{"compound": "SnSiO4", "space_group": "P312", "system": "+3% biaxial strain in the (0001) plane", "method": "rigid-ion Morse (force field)", "atomic volume [Å³/atom]": 21.1}
{"compound": "W₂Ru₂Cu₃Ni", "space_group": "No. 8", "method": "r²SCAN", "density of states within about 0.4 eV of the Fermi energy [states/eV per atom]": 0.703, "relative energy vs. Fmmm ordering [meV per atom]": -2.648}
{"compound": "CdPbTe₂", "space_group": "No. 123", "method": "r²SCAN", "bulk modulus B [GPa]": 46}
{"compound": "HfTa₂Zn₃", "space_group": "No. 123", "method": "HSEsol", "atomic volume [Å³/atom]": 16.2}
{"compound": "half-Heusler TiPtGe", "space_group": "F-43m", "system": "-1.2% biaxial strain in the (110) plane", "method": "B3PW91", "calculated E_g [eV]": 1.98}
{"compound": "MgSc₂Ir", "space_group": "No. 123", "system": "-0.5% biaxial strain in the (110) plane", "method": "PBEsol", "density of states within about 0.2 eV of the Fermi energy [states/eV per atom]": 0.620, "average v_F [10⁵ m/s]": 3.886, "E(ε) − E(0) [meV per atom]": 0.435, "avg. in-plane stress (+ = tension) [GPa]": -0.552}
{"compound": "Ni₃Sb", "space_group": "No. 194", "system": "at 5 GPa", "method": "HSE06", "density of states within about 0.2 eV of the Fermi energy [states/eV per atom]": 0.491}
{"compound": "Ti₂WFe₃", "space_group": "No. 123", "method": "r²SCAN", "remark": "doubtful", "magnetization M [μ_B/atom]": 0.47}
{"compound": "TiSn₂O₆", "space_group": "No. 162", "system": "on the lattice of ZrSn2O6", "method": "evGW0@PBEsol", "calculated E_g [eV]": 3.90}
{"compound": "BaMgAgGa", "space_group": "No. 160", "system": "at 6 GPa", "method": "CHGNet 0.3.0 (machine-learned potential)", "atomic volume [Å³/atom]": 24.6}
{"compound": "VNbCo6", "space_group": "P-6m2", "system": "on the lattice of VCrCo6", "method": "PBEsol", "avg. NN distance r_NN [angstrom]": 2.382, "average of the 12 shortest interatomic distances from the Nb site [angstrom]": 2.458}
{"compound": "GeSn₄S₇Se₃", "space_group": "No. 156", "method": "SOGGA", "remark": "doubtful: it includes the strain energy of another functional's geometry", "E_f [eV/atom]": -0.37}
{"compound": "Ag₂InF₅", "space_group": "No. 63", "system": "-0.5% biaxial strain in the (010) plane", "method": "PBEsol", "calculated E_g [eV]": 0.82}
{"compound": "Si₂CN₄", "space_group": "No. 41", "method": "HSE06", "cell length a [angstrom]": 5.485, "length of lattice vector b [angstrom]": 13.90, "length of lattice vector c [angstrom]": 4.858, "volumetric mass density [g/cm^3]": 2.227, "avg. NN distance r_NN [angstrom]": 1.488, "distance from nitrogen to the closest atom in its first coordination shell [angstrom]": 1.198, "experimental value": "a = 5.44, b = 13.58, c = 4.81 Å (powder, diffraction, on the paper's own axes)"}
{"compound": "Ge₂Si₃", "space_group": "No. 74", "system": "+2% biaxial strain in the (010) plane", "method": "r²SCAN", "distance from silicon to the furthest atom in its first coordination sphere [angstrom]": 2.437, "perpendicular strain ε_⊥ along the (010) normal [%]": -0.776}
{"compound": "HfZrV2Se2Te6", "space_group": "Pm", "method": "r²SCAN+rVV10", "magnetization M [μ_B/atom]": 0.25}